Calculated properties

Calculations on the titanium nitride TiN (Pm-3m) with optPBE-vdW yield a volume of 12 Å³ per atom. In experiments on TiN (Fm-3m), the volume is 9.49 Å³/atom (diffraction).